{"formula": "orthorhombic SbGa2P2As (100)", "sg": "Imm2", "case": "slab thickness = 5.9 Å", "xc": "PBEsol", "conduction band minimum below the vacuum level [eV]": 4.72}
{"formula": "monoclinic Si6Ge2CSn3", "sg": "Cm", "xc": "r2SCAN", "volume per atom [Å³ per atom]": 21.8}
{"formula": "monoclinic CoAgAs4 (010)", "sg": "P21/c", "case": "slab thickness = 12.0 Å", "xc": "PBEsol", "remark": "doubtful: it includes the strain energy of another functional's geometry", "E_surf [J/m2]": 0.63}
{"formula": "tetragonal Ga3AsSb2 (100)", "sg": "I-4m2", "case": "slab thickness = 8.4 Å", "xc": "LDA", "E_surf [J/m2]": 0.67}
{"formula": "tetragonal MnFe (101)", "sg": "P4/mmm", "case": "slab thickness = 11.9 Å", "xc": "PBEsol", "remark": "doubtful", "mean nearest-neighbour (NN) spacing [Å]": 2.325, "slab thickness between the outermost nuclei [Å]": 9.780, "separation of the closest pair of atoms [Å]": 2.301}
{"formula": "monoclinic V4MoWO16", "sg": "C2", "xc": "PET-OMat-S (machine-learned potential)", "ω_max(Γ) of the simulation cell [cm-1]": 1008, "ΔE_mix vs. Cmm2 V2WO8 and Cmm2 V2MoO8 [meV atom⁻¹]": 5.613}
{"formula": "HgZn3TeSe3", "sg": "Cm", "xc": "PET-MAD-S 1.6 (machine-learned potential)", "enthalpy of formation [eV per atom]": -0.63}
{"formula": "orthorhombic Cd2Zn3Se4Te (100)", "sg": "Imm2", "case": "slab thickness = 8.5 Å", "xc": "PET-MAD-S 1.6 (machine-learned potential)", "E_surf [J/m2]": 0.34}
{"formula": "KInTe2", "sg": "I4/mcm", "xc": "AM05", "enthalpy of formation [eV per atom]": -0.74}
{"formula": "monoclinic ZrSn3S8", "sg": "C2/m", "xc": "SevenNet-l3i5+D3(BJ) (machine-learned potential)", "compression modulus [GPa]": 39}
{"formula": "monoclinic GeSiN2O", "sg": "Cm", "case": "O-site F (F(O)) (next to 2 Ge), substitution level 1/6", "xc": "WC", "maximum atom-resolved spin moment [Bohr magnetons]": 0.162}
{"formula": "Rh (111)", "case": "slab thickness = 6.6 Å", "xc": "PBEsol", "E_surf [J/m2]": 2.43}
{"formula": "hexagonal LiY3S3Te2", "sg": "P-62m", "xc": "HSE06", "calculated energy band gap [eV]": 2.39}
{"formula": "BaTe", "case": "slab cut parallel to the (110) plane, ~10 Å thick", "xc": "r²SCAN+rVV10", "ionization potential [eV]": 4.20}
{"formula": "orthorhombic FeNiTlTeS", "sg": "C2221", "xc": "RPBE", "remark": "not the ground state; doubtful: it includes the strain energy of another functional's geometry", "enthalpy of formation [eV per atom]": -0.14}
{"formula": "clinoenstatite-type MgGeO3", "xc": "PBE+D3(BJ)", "calculated energy band gap [eV]": 2.56, "lab value": "MgGeO3 (Pbca): optical gap 5.68 eV (polycrystal, 295 K, diffuse reflectance)"}
{"formula": "trigonal Ga8Te3Se3S2", "sg": "P3m1", "case": "neutral Te vacancy (V(Te)) (site 1 of 3), pure-element reservoirs, 48-atom supercell", "xc": "PET-OMat-S+D3(BJ) (machine-learned potential)", "defect formation energy [eV]": 1.44}
{"formula": "Pb4SnS5", "sg": "Immm", "case": "Li substituting for Pb (site 2 of 2), 25% Li", "xc": "r2SCAN", "calculated maximum gap around the Fermi energy [eV]": 0.406, "calculated energy of the lowest unoccupied state relative to the highest occupied state [eV]": 0.000, "lab value": "undoped Pb0.8Sn0.2S (alloy, Pnma): band gap 1.22 eV (295 K, diffuse reflectance)"}
{"formula": "monoclinic Zr3Ti4N7", "sg": "C2/m", "case": "neutral N vacancy (V(N)) (site 4 of 4), pure-element reservoirs, 42-atom supercell", "xc": "r2SCAN", "defect formation energy [eV]": 3.34}
{"formula": "Ta2O5", "sg": "Pmmn", "case": "(010) surface, 13.1 Å film", "xc": "revTPSS", "conduction band minimum below the vacuum level [eV]": 4.51, "lab value": "Ta2O5 (phase not stated): electron affinity 3.3 eV"}
{"formula": "trigonal TaWC", "sg": "P3m1", "xc": "PET-MAD-S 1.6 (machine-learned potential)", "elastic stiffness coefficient c44 [GPa]": 111.5}
{"formula": "orthorhombic NiFe", "sg": "Cmmm", "case": "Fe-site Cr (Cr(Fe)) (site 1 of 2), substitution level 1/18", "xc": "PBE", "remark": "doubtful", "N(E) within ~0.4 eV of EF [states/eV per atom]": 0.928, "spin polarization around the Fermi energy [%]": -46.36, "net spin magnetization integrated over the cell [Bohr magnetons]": 52.97, "maximum atom-resolved spin moment [Bohr magnetons]": 2.687}
{"formula": "triclinic SnSi2GeO8", "sg": "P1", "xc": "r2SCAN", "a [Å]": 5.005, "unit-cell edge length b [Å]": 5.021, "unit-cell edge length c [Å]": 7.236}
{"formula": "orthorhombic InGa2PAs2 (100)", "sg": "Imm2", "case": "slab thickness = 4.0 Å", "xc": "HSE06@PBE", "calculated direct band gap [eV]": 2.153}
{"formula": "B82-Zr2Al", "xc": "EAM (force field)", "volume per atom [Å³ per atom]": 21.9}
{"formula": "rhombohedral AgSbTe2 (11-20)", "sg": "R-3m", "case": "slab thickness = 6.4 Å", "xc": "PBEsol", "mean nearest-neighbour (NN) spacing [Å]": 2.874, "slab thickness between the outermost nuclei [Å]": 4.265, "separation of the closest pair of atoms [Å]": 2.831}
{"formula": "monoclinic Hf2ZrSe6", "sg": "C2/m", "case": "two-dimensional (2D) nanosheet, layer number N = 1", "xc": "rev-vdW-DF2", "conduction band minimum below the vacuum level [eV]": 5.27}
{"formula": "chalcopyrite LiInTe2", "sg": "I-42d", "xc": "LDA", "remark": "doubtful: it includes the strain energy of another functional's geometry", "enthalpy of formation [eV per atom]": -0.57}
{"formula": "monoclinic Sn3GeSi2N8", "sg": "Pm", "case": "N-site C (C(N)) (site 2 of 8), 6.25% C doping", "xc": "PBEsol", "a [Å]": 8.321, "unit-cell edge length b [Å]": 3.162, "unit-cell edge length c [Å]": 8.369, "mean dopant-site bond length (CN = 3) [Å]": 2.013, "ΔV_atom/V_atom [%]": 1.009}
{"formula": "trigonal TiMoN2 (10-10)", "sg": "P-3m1", "case": "slab thickness = 5.0 Å", "xc": "PBE", "E_surf [J/m2]": 1.77}
{"formula": "monoclinic Nb2WMo2 (110)", "sg": "C2/m", "case": "slab thickness = 8.5 Å", "xc": "PBEsol", "mean nearest-neighbour (NN) spacing [Å]": 2.614, "slab thickness between the outermost nuclei [Å]": 7.194, "separation of the closest pair of atoms [Å]": 2.525}
{"formula": "monoclinic In3AlGa2S3Se3", "sg": "Cm", "xc": "PBE+D3(BJ)", "a [Å]": 6.588, "unit-cell edge length b [Å]": 11.41, "unit-cell edge length c [Å]": 16.09, "ρ_calc [g/cm^3]": 4.634, "mean nearest-neighbour (NN) spacing [Å]": 2.490, "conventional-cell β [°]": 90.01}